Task: estimate the r2SCAN result for K2CuP4O12 (Cc).
Answer: theoretical smallest valence-to-conduction band separation at the same k-point 1.78 eV

Q: What does r2SCAN give for Tm2Cu(SO4)2(TeO3)2 (P-1) (remark: 4f levels left out)?
A: The theoretical smallest valence-to-conduction band separation at the same k-point is 1.64 eV and the theoretical SOC-corrected band gap is 1.63 eV.

Q: What does r2SCAN give for BaLaMgNbO6 (F-43m)?
A: The theoretical smallest valence-to-conduction band separation at the same k-point is 3.56 eV.

Task: estimate the r2SCAN result for LaBi2O4I (P4/mmm).
Answer: theoretical smallest valence-to-conduction band separation at the same k-point 1.99 eV and theoretical SOC-corrected band gap 1.20 eV

Task: estimate the r2SCAN+U+rVV10 result for saltonseaite (K3NaMnCl6).
Answer: theoretical smallest valence-to-conduction band separation at the same k-point 4.76 eV

Task: estimate the r2SCAN result for PdSb2O6 (P42/mnm).
Answer: theoretical smallest valence-to-conduction band separation at the same k-point 0.15 eV and theoretical SOC-corrected band gap 0.07 eV

Q: What does r2SCAN+U give for AgV(SO4)2 (R-3)?
A: The theoretical smallest valence-to-conduction band separation at the same k-point is 1.82 eV.

Q: What does r2SCAN give for Ba3CaO4 (Amm2)?
A: The theoretical smallest valence-to-conduction band separation at the same k-point is 2.78 eV.

Task: estimate the r2SCAN+rVV10 result for Ca3As2P (P-62m).
Answer: theoretical smallest valence-to-conduction band separation at the same k-point 1.34 eV

Q: What does r2SCAN+U give for orthorhombic bismuth chromite?
A: The theoretical smallest valence-to-conduction band separation at the same k-point is 2.71 eV and the theoretical SOC-corrected band gap is 1.95 eV.
In the lab, BiCrO3 (C2/c) shows a band gap of 2.7 eV (approximate value).

Task: estimate the r2SCAN result for Ca2RuH6 (Fm-3m).
Answer: theoretical smallest valence-to-conduction band separation at the same k-point 2.83 eV

Q: What does r2SCAN+U give for TiTaO4 (I41md)?
A: The theoretical smallest valence-to-conduction band separation at the same k-point is 1.27 eV and the theoretical SOC-corrected band gap is 1.22 eV.

Task: estimate the r2SCAN+U result for HfV3O9 (Cc).
Answer: theoretical smallest valence-to-conduction band separation at the same k-point 0.83 eV and theoretical SOC-corrected band gap 0.67 eV

Q: What does r2SCAN give for double perovskite Sr2HoSbO6 (remark: 4f levels left out)?
A: The theoretical smallest valence-to-conduction band separation at the same k-point is 4.78 eV, the theoretical SOC-corrected band gap is 4.72 eV and the theoretical SOC-corrected minimum direct gap is 4.78 eV.

Task: estimate the r2SCAN result for MoSBr (F-43m).
Answer: theoretical smallest valence-to-conduction band separation at the same k-point 1.09 eV

Q: What does r2SCAN give for Zr2Pt2InBi (I-42d)?
A: The theoretical smallest valence-to-conduction band separation at the same k-point is 1.01 eV and the theoretical SOC-corrected band gap is 0.88 eV.

Q: What does r2SCAN give for Y2MoO3(SeO3)3 (P-1)?
A: The theoretical smallest valence-to-conduction band separation at the same k-point is 3.27 eV.

Q: What does r2SCAN+U+rVV10 give for NiO2 (R-3m)?
A: The theoretical smallest valence-to-conduction band separation at the same k-point is 1.80 eV.

Task: estimate the r2SCAN result for ZnCr2Se4 (Fd-3m).
Answer: theoretical smallest valence-to-conduction band separation at the same k-point 0.77 eV
Experimentally, it has a band gap of 1.3 eV (295 K, optical).

Q: What does r2SCAN+rVV10 give for Gd(NO3)(OH)2 (P21)?
A: The theoretical smallest valence-to-conduction band separation at the same k-point is 4.11 eV.

Q: What does r2SCAN+rVV10 give for Sr3Si2P4 (C2/c)?
A: The theoretical smallest valence-to-conduction band separation at the same k-point is 1.37 eV.

Task: estimate the r2SCAN result for spinel magnesium scandium selenide (Fd-3m).
Answer: theoretical smallest valence-to-conduction band separation at the same k-point 1.53 eV
When it is measured, the optical gap is 2.3 eV (a weak edge, below a stronger one near 2.8 eV, at 295 K, from a Tauc plot of absorption, on a powder).

Q: What does r2SCAN give for MgBeSn2P4 (I-4)?
A: The theoretical smallest valence-to-conduction band separation at the same k-point is 1.52 eV and the theoretical SOC-corrected band gap is 1.43 eV.

Task: estimate the r2SCAN result for Ho(SeO3)F (P21/c) (remark: 4f levels left out).
Answer: theoretical smallest valence-to-conduction band separation at the same k-point 4.99 eV

Task: estimate the r2SCAN+rVV10 result for Pt2Se3S (P-3m1).
Answer: theoretical smallest valence-to-conduction band separation at the same k-point 0.50 eV and theoretical SOC-corrected band gap 0.10 eV

Task: estimate the r2SCAN result for TbCuB5O10 (Ibam) (remark: 4f levels left out).
Answer: theoretical smallest valence-to-conduction band separation at the same k-point 1.83 eV

Q: What does r2SCAN give for P2TeO7 (P-1)?
A: The theoretical smallest valence-to-conduction band separation at the same k-point is 4.71 eV and the theoretical SOC-corrected band gap is 4.43 eV.

Q: What does r2SCAN+U give for Mn2Al4Si5O18 (Cccm)?
A: The theoretical smallest valence-to-conduction band separation at the same k-point is 4.30 eV.

Q: What does r2SCAN give for Ba2SrSi6O12N2 (P-3)?
A: The theoretical smallest valence-to-conduction band separation at the same k-point is 5.51 eV.

Task: estimate the r2SCAN result for MgVO(AsO4) (P212121).
Answer: theoretical smallest valence-to-conduction band separation at the same k-point 0.86 eV

Q: What does r2SCAN give for MgGeTeO6 (P-31c)?
A: The theoretical smallest valence-to-conduction band separation at the same k-point is 3.64 eV and the theoretical SOC-corrected band gap is 3.55 eV.

Q: What does r2SCAN+rVV10 give for ZnInAsSe (R3m)?
A: The theoretical smallest valence-to-conduction band separation at the same k-point is 0.62 eV.